1. TiNiCo2 in P4/mmm: PBEsol mean density of states in a window of roughly ±0.2 eV centred on EF 0.945 states/eV per atom, Fermi velocity averaged over the Fermi surface 2.384 10⁵ m/s, maximum local spin moment 0.874 Bohr magnetons, magnetocrystalline anisotropy per atom (positive favours an easy axis over an easy plane) 0.026 meV/atom, Ku 0.370 MJ/m³, local orbital moment on the most magnetic species 0.049 Bohr magnetons
2. MnRh2SeO8 in P2/m: MACE-MPA-0 (machine-learned potential) (remark: doubtful) mean atomic volume 11.0 Å³/atom
3. Fe2PtNi5 in Cmmm: PBEsol length of lattice vector a 7.140 Å, lattice constant b 7.142 Å, c lattice constant 3.544 Å, crystal density 11.03 g/cm³, mean distance to the closest neighbouring atom 2.467 Å, minimum distance from Ni to its nearest neighbors 2.431 Å
4. W5V3 in Cmmm: LDA (remark: doubtful) mean density of states in a window of roughly ±0.2 eV centred on EF 0.565 states/eV per atom
5. Hf2BiAs in R-3m: PBEsol calculated band-gap energy 0.00 eV
6. ordered CdS0.2Se0.2Te0.6 in Cm: HSE06 mean atomic volume 31.8 Å³/atom
7. Ag3BiSe4 in Pc: LDA (remark: doubtful: it includes the strain energy of another functional's geometry) relative energy E_rel (reference: I-42m ordering) 17.20 meV/atom
8. GeCl3 in R-3: evGW0@r2SCAN calculated band-gap energy 7.13 eV
9. C10H6Te2 in P-1: rVV10 mean atomic volume 12.6 Å³/atom [experiment: volume = 13.11 Å³/atom (298 K, diffraction)]
10. YScCO in P63mc: PBEsol E_f -1.87 eV atom⁻¹
11. Cu3AgAl4O8 in R-3m: mTASK conduction-band effective mass 0.68 m_0
12. U2N2Se in P-3m1: r2SCAN total magnetic moment per atom 0.80 Bohr magnetons per atom
13. WC (tungsten monocarbide) in P63/mmc: r2SCAN crystal density 15.46 g/cm³, mean distance to the closest neighbouring atom 2.186 Å, length of lattice vector a 2.990 Å, c lattice constant 10.87 Å, average C-site bond length (6 nearest neighbors) 2.197 Å [experiment: WC (hexagonal, P-6m2): density = 15.72 g/cm³]
14. Ag2Sn5 in C2/m: PBEsol E_f 0.02 eV atom⁻¹
15. In2Al4PSb5 in Cm: PBEsol mean atomic volume 29.4 Å³/atom
16. Li2SnTe3 in Imm2: LDA conduction-band effective mass 0.23 m_0
17. chalcopyrite cadmium germanium diphosphide, I-4 order: r2SCAN-L (remark: doubtful: it includes the strain energy of another functional's geometry) relative energy E_rel (reference: I-42d ordering) -0.002 meV/atom
18. Pd6PTe2 in I4mm: PBEsol lowest optical-branch frequency at the BZ center (negative for an imaginary mode) -88.33 cm-1
19. PtHg4Cu3 in Pmmm: PET-OMAD-S (machine-learned potential) bulk modulus 125 GPa
20. C14H16Cu2N8S4 in P-1: PBEsol+SOC maximum local spin moment 0.418 Bohr magnetons, largest magnitude of the atomic orbital moment μL 0.020 Bohr magnetons
21. CdZn2Bi2 in P-3m1: HSE12s mean density of states in a window of roughly ±0.2 eV centred on EF 0.241 states/eV per atom
22. GaAl5P5As in P3m1, -3.6% biaxial strain in the (0001) plane, other dimensions held: GFN1-xTB (tight binding) energy relative to the unstrained structure 33.33 meV/atom, mean in-plane stress (negative in compression) -7.477 GPa
23. SnGe2SSe5 in Cm, +1.6% biaxial strain in the (001) plane: HSE06+D3 length of lattice vector a 6.395 Å, lattice constant b 11.05 Å, c lattice constant 6.216 Å, crystal density 5.225 g/cm³, mean distance to the closest neighbouring atom 2.522 Å, minimum distance from Se to its nearest neighbors 2.544 Å
24. CI4 (tetraiodomethane) in I-42m, -0.8% uniaxial strain along [110]: r2SCAN+D4 calculated band-gap energy 1.38 eV